| formula | symmetry | system | theory | remark | result | experiment |
|---|---|---|---|---|---|---|
| YNbSe<sub>4</sub> | P-6m2 | neutral V<sub>Se</sub> center (next to 3 Nb), 24-atom cell | PBE+D3(BJ) | doubtful: the cell, or its vacuum, may be too small for this result | avg. 1NN radial relaxation around the defect (+ outward, − inward) 0.239 Å; largest host-atom relaxation distance 0.598 Å | - |
| TlTaS<sub>3</sub> | Pnma | (0 1 0) surface, 5.2 Å film | rev-vdW-DF2 | doubtful: it includes the strain energy of another functional's geometry | surface energy 0.54 J/m2 | - |
| SiGe<sub>3</sub>As<sub>4</sub>O<sub>2</sub> | P1 | - | PBEsol | - | average Ge nearest-neighbor distance 1.828 Å | - |
| AlBN2 | Cm | - | MS2 | - | computed largest energy gap near the Fermi level 3.289 eV; computed E<sub>gap</sub> (HOMO-LUMO) 3.289 eV | - |
| zinc blende mercury(II) selenide | - | (1 1 0) surface, 15.5 Å film | PBEsol | doubtful: it includes the strain energy of another functional's geometry | surface energy 0.20 J/m2 | - |
| β-TaNO | P2<sub>1</sub>/c | - | LDA | - | enthalpy of formation -2.34 eV atom⁻¹ | - |
| rutile-type ruthenia | - | (1 0 0) surface, 8.9 Å film | PBEsol | - | surface energy 1.65 J/m2 | - |
| ordered Sn<sub>0.625</sub>Ge<sub>0.125</sub>Si<sub>0.25</sub> | Cm | - | vdW-DF-C09 | - | density of electronic states g(E) within roughly 0.4 eV on either side of the Fermi level 0.070 states/eV per atom; excess enthalpy over a mechanical mixture of R3m Ge<sub>3</sub>Si and R3m Sn<sub>3</sub>Si 4.970 meV per atom | - |
| Cl3Cs2F3Pt | Fmm2, #42 | neutral point defect V_Cl (site 2 of 2), 36-atom host supercell, chemical potentials taken from the elemental phases | r2SCAN+rVV10 | doubtful: it includes the strain energy of another functional's geometry | E<sub>form</sub> 2.30 eV | - |
| ordered Al<sub>0.5</sub>Ga<sub>0.5</sub>N | P4/mmm | - | PBEsol | - | density ρ 5.835 g/cm³; average nearest-neighbor distance ⟨d<sub>NN</sub>⟩ 2.070 Å; avg. distance from Al to its 6 NNs 2.070 Å; avg. distance from Ga to its 6 NNs 2.070 Å | - |
| In<sub>6</sub>AsSb<sub>5</sub> | P3m1 | neutral Sb<sub>In</sub> center (site 6 of 6), 36-atom cell | LDA | doubtful | cell spin magnetic moment 0.199 μB; maximum atom-resolved spin moment 0.042 μB | - |
| LaCu<sub>2</sub>Si<sub>2</sub> | I4/mmm | - | PBEsol | - | density of electronic states g(E) within roughly 0.2 eV on either side of the Fermi level 0.282 states/eV per atom | - |
| LiMnAs | P4/nmm | neutral Li-on-As antisite, 24-atom cell, from the pure elements | PBEsol | - | E<sub>form</sub> 3.19 eV | - |
| ordered Si<sub>1.5</sub>Ge<sub>0.5</sub>C | I-4m2 | (1 0 0) surface, 4.9 Å film | r2SCAN | - | surface energy 1.59 J/m2 | - |
| Au3Cd | Pm-3m | neutral Au vacancy, 32-atom cell | PBE | - | avg. 1NN radial relaxation around the defect (+ outward, − inward) -0.056 Å; largest host-atom relaxation distance 0.123 Å | - |
| yttrium monoaluminate | R-3c | (11-20) surface, 5.3 Å film | r2SCAN | - | surface energy 1.40 J/m2 | - |
| CdZnS2 | R3m | (11-20) surface, 7.9 Å film | HSE06 | - | computed E<sub>g</sub>^dir 3.179 eV | - |
| AgReO4 | I41/a | - | r2SCAN | - | computed E<sub>g</sub>^dir 2.335 eV | - |
| MnP-type PdSi | Pnma | (001) surface, 15.2 Å film | PBEsol | - | surface energy 1.81 J/m2 | - |
| cinnabar HgTe | P3121 | - | PBE | - | volume per atom 33.7 Å³/atom | HgTe (F-43m): volume = 34.01 Å³/atom (diffraction) |
| rhombohedral K<sub>2</sub>Sn<sub>2</sub>O<sub>3</sub> | R-3m | - | PBE | - | highest zone-center phonon frequency of the computed cell 661.5 1/cm | - |
| CaCdPb | P-62m | - | PBE | - | computed band gap E<sub>g</sub> 0.00 eV | - |
| Sb<sub>2</sub>S<sub>2</sub>BrI | Pmn2<sub>1</sub> | freestanding sheet, 2 layers | PBE+D3(BJ) | - | electron affinity (EA) 3.97 eV | - |
| MgAl2SiO6 | P-3m1 | neutral Mg-on-Si antisite, 40-atom cell, from the pure elements | LDA | doubtful: it includes the strain energy of another functional's geometry | E<sub>form</sub> 2.45 eV | - |